First-principles data

| Formula | Symmetry | Case | experiment | Functional | Remark | Result |
|---|---|---|---|---|---|---|
| YPS₄ | I-4, No. 82 | same cell size and shape as InPS₄ | - | r²SCAN | without LO-TO splitting | highest zone-center phonon 551 cm-1 |
| HfZr2C3 | I4/mmm | - | - | r²SCAN | - | density of states within about 0.2 eV of the Fermi level 0.119 states/eV per atom |
| BeCdSSe | P3m1, No. 156 | -0.75% isotropic strain within the (0001) plane | - | PBEsol on HSE06 bands+SOC | - | electron mobility at 300 K (mean over directions) 356.1 cm²/(V s); electron mobility at 300 K (in the strained plane, on average) 286.3 cm²/(V s); electron mobility at 300 K (normal to the strained plane) 495.5 cm²/(V s); hole mobility at 300 K (mean over directions) 67.70 cm²/(V s); hole mobility at 300 K (in the strained plane, on average) 86.41 cm²/(V s); hole mobility at 300 K (normal to the strained plane) 30.26 cm²/(V s) |
| WSi₂Ru | Fm-3m, No. 225 | - | - | GGA-PBE | - | elastic constant C44 43.74 GPa; Poisson's ratio (Hill average) 0.386; longitudinal speed of sound in a polycrystal 5.444 km/s; transverse speed of sound in a polycrystal 2.349 km/s; elastic Debye temperature 331.3 K |
| wurtzite AlN | P63mc | -0.5% biaxial strain in the (0001) plane | unstrained AlN (2H, P63mc): density 3.26 g/cm³; unstrained AlN (wurtzite, P63mc): a = 3.11, c = 4.98 Å (298 K, ultrafine powder, X-ray diffraction) | GGA-PBEsol | - | lattice constant a 3.099 Å; lattice constant c 5.003 Å; density 3.271 g/cm³; mean distance to the nearest neighbour 1.887 Å; shortest distance from N to its first shell of neighbours 1.887 Å; longest distance from N to its first shell of neighbours 1.903 Å |
| NbMo₂B₆ | R-3m, No. 166 | - | - | GGA-PBEsol | - | formation energy -0.50 eV/atom |
| ZrO₂ | P4₂/nmc, No. 137 | - | volume 11.13 Å³/atom (diffraction) | LDA | - | volume 10.8 Å³/atom |
| W3Ag | Cmmm | - | - | r²SCAN | - | formation energy 0.36 eV/atom |
| Sc₂GaAlN₄ | R3m, No. 160 | - | - | GGA-PBEsol | - | density 5.028 g/cm³; mean distance to the nearest neighbour 2.138 Å; lattice constant a 3.058 Å; lattice constant c 29.69 Å; mean distance from the Ga site to its 6 nearest neighbours 2.140 Å |
| cristobalite-type BAsO4 | I-4 | +1% biaxial strain in the (001) plane | - | PBE+D3(BJ) | - | energy relative to the unstrained cell 0.301 meV/atom; mean in-plane stress, positive in tension 0.636 GPa |
| hcp Mg | - | - | a = 3.21 Å (hex), density 1.74 g/cm³ (cast) | GGA-PBEsol | - | lattice constant a 3.182 Å; lattice constant c 5.139 Å; density 1.792 g/cm³; mean distance to the nearest neighbour 3.159 Å |
| zinc-blende AlP | F-43m | - | - | GFN1-xTB (tight binding) | - | volume 21.5 Å³/atom |
| antiperovskite La3AlN | Pm-3m | - | - | PET-MAD-S 1.6 (machine-learned potential) | - | volume 26.1 Å³/atom |
| cubic Ag₂O | - | pressurized to 12 GPa | Ag2O (Pn-3m) at ambient pressure: band gap 1.2 eV (approximate value) | r2SCANh | - | calculated band gap 1.18 eV |
| InTe | Fm-3m, No. 225 | - | - | vdW-DF-C09 | - | density of states within about 0.2 eV of the Fermi level 0.472 states/eV per atom; mean Fermi velocity 9.803 10⁵ m/s |
| wurtzite ZnS | - | +1.5% isotropic strain within the (0001) plane | unstrained ZnS (2H, P63mc): band gap 3.91 eV (2 K, gap at Gamma) | GGA-PBEsol | - | calculated band gap 2.11 eV |
| CdZnTe2 | P-4m2 | - | - | GW (G₀W₀@PBEsol) | - | calculated smallest direct gap 1.594 eV |
| tetragonal BaO₂ | - | -1.2% isotropic strain within the (001) plane | - | SevenNet-0 (machine-learned potential) | - | energy relative to the unstrained cell 2.643 meV/atom; mean in-plane stress, positive in tension -2.091 GPa |
| rock-salt ZrN | Fm-3m, No. 225 | - | electron–phonon coupling constant 0.6266 (by McMillan's formula) | r²SCAN | - | electron-phonon coupling constant λ 0.855; electrons' mean free path at 300 K 4.715 nm |
| cubic ZnSe | - | +1% isotropic strain within the (001) plane | unstrained ZnSe (F-43m): longitudinal speed of sound 4.37 km/s, transverse speed of sound 2.46 km/s; unstrained ZnSe (cubic, F-43m): Debye temperature 270 K (single crystal) | GGA-PBEsol | - | longitudinal speed of sound in a polycrystal 4.367 km/s; transverse speed of sound in a polycrystal 2.319 km/s; elastic Debye temperature 273.4 K |
| Zn₂SSe | P-4m2, No. 115 | -2% isotropic strain within the (001) plane | - | PET-OMAD-S+D3(BJ) (machine-learned potential) | - | energy relative to the unstrained cell 4.316 meV/atom; mean in-plane stress, positive in tension -1.754 GPa |
| Mo | Im-3m, No. 229 | - | shear modulus 125 GPa (polycrystal, 293 K), Young's modulus 324 GPa (bcc, 298 K), C11 460 GPa (single crystal, 293 K, ultrasonic), C12 176 GPa (bcc) | GGA-PBEsol | - | density of states within about 0.2 eV of the Fermi level 0.620 states/eV per atom; mean Fermi velocity 7.998 10⁵ m/s; shear modulus (Hill average) 125.4 GPa; Young's modulus (Hill average) 327.7 GPa; elastic constant C11 496.6 GPa; elastic constant C12 174.8 GPa |
| Al3InP4 | P-43m | - | - | GGA-PBEsol | - | mean lattice thermal conductivity at 300 K 29.50 W/(m K); mean lattice thermal conductivity at 300 K with a single isotope of each element 29.58 W/(m K) |
| NbAs | I4₁md, No. 109 | pressurized to 10 GPa | NbAs (tetragonal NbAs-type, I41md) at ambient pressure: a = 3.452, c = 11.673 Å (300 K, powder XRD); NbAs (tetragonal, I41md) at ambient pressure: density 7.93 g/cm³ | GGA-PBEsol | - | lattice constant a 3.392 Å; lattice constant c 11.33 Å; density 8.547 g/cm³; mean distance to the nearest neighbour 2.562 Å; shortest distance from As to its first shell of neighbours 2.562 Å; longest distance from As to its first shell of neighbours 2.567 Å |
| perovskite KTaO₃ | - | - | Debye temperature 594 K (cubic perovskite, from elastic constants) | PET-MAD-S 1.6 (machine-learned potential) | - | longitudinal speed of sound in a polycrystal 6.963 km/s; transverse speed of sound in a polycrystal 4.105 km/s; elastic Debye temperature 579.9 K |
| Al₃N₂P | P3m1, No. 156 | - | - | GGA-PBEsol | - | elastic constant C33 306.2 GPa; elastic constant C44 47.05 GPa; Drude plasma energy (mean over directions) 3.011 eV; Drude plasma energy (in the basal plane) 3.236 eV; Drude plasma energy (along c) 2.501 eV; resistivity times mean free path, ρλ (mean over directions) 32.23 10⁻¹⁶ Ω m² |
| A15 Nb₃Ga | - | - | band gap 0 eV (A15, a metal, no gap) | PBE+rVV10L | - | calculated band gap 0.00 eV |
| α-Sc | - | pressurized to 4 GPa | - | GGA-PBEsol | - | change in volume -6.102 % |
| Ca₃SiN | Pm-3m, No. 221 | same cell size and shape as Ca₃GeN | - | PW91 | - | density of states within about 0.2 eV of the Fermi level 0.760 states/eV per atom |
| zinc-blende BN | - | - | BN (hexagonal (layered), P63/mmc): smallest direct gap 6.42 eV (film, 300 K, photocurrent excitation spectroscopy) | LDA | - | calculated smallest direct gap 8.716 eV |
| delta′-Ti₂N | - | - | a = 4.149, c = 8.786 Å (powder neutron diffraction); Ti2N (P42/mnm): density 4.91 g/cm³ (X-ray density) | GGA-PBEsol | - | lattice constant a 4.106 Å; lattice constant c 8.774 Å; density 4.928 g/cm³; mean distance to the nearest neighbour 2.030 Å |
| ZB GaAs | - | -4.5% isotropic strain within the (111) plane | unstrained GaAs (F-43m): electron mobility 8500 cm²/(V s) (300 K, handbook's upper value for pure samples), hole mobility 400 cm²/(V s) (bulk) | PBEsol on HSE06 bands+SOC | - | electron mobility at 300 K (mean over directions) 206.2 cm²/(V s); electron mobility at 300 K (in the strained plane, on average) 146.2 cm²/(V s); electron mobility at 300 K (normal to the strained plane) 326.3 cm²/(V s); hole mobility at 300 K (mean over directions) 1123 cm²/(V s); hole mobility at 300 K (in the strained plane, on average) 1520 cm²/(V s); hole mobility at 300 K (normal to the strained plane) 330.8 cm²/(V s) |